First-principles data

Formula	Symmetry	Functional	Remark	Result	expt.
NiSnO3 (nickel(II) stannate)	R-3	r2SCAN+U+rVV10	-	density 6.77 g/cm³; energy above competing phases 55 meV/atom	-
Cu5Si (pentacopper silicide)	P-62m	r²SCAN	-	mean energy of a set of vacancies 0.82 eV	-
DyFrSe2	R-3m	HSE06	4f levels left out	theoretical least direct gap 2.93 eV; theoretical band gap with spin-orbit coupling 2.37 eV	-
Mg10Sb2Te7	Imm2	r2SCAN+rVV10	-	density 3.72 g/cm³; energy above competing phases 34 meV/atom; cohesive energy 3.03 eV/atom	-
Sc4AuZn8Ag3O16	P-3m1	r2SCAN, at 300 K	-	density-of-states mass of the electrons 0.53 mₑ; density-of-states mass of the holes 3.01 mₑ	-
SnCo2Sc2	P4/mbm	r²SCAN	the magnetic order is undecided	largest atomic moment 1.45 μB; magnetisation 0.00 T; size of the spin polarisation at Fermi level 0.00 %; lead of parallel spins over the best other order -2 meV per magnetic atom	-
dry ice (carbon dioxide)	-	r2SCAN+rVV10	-	volume 13.4 Å³ per atom	volume 14.82 Å³/atom (150 K, diffraction)
Mo4WSc2	I4/mmm	r²SCAN	-	density 8.76 g/cm³; energy above competing phases 32 meV/atom; cohesive energy 5.47 eV/atom; states at Fermi level 0.51 per eV per atom	-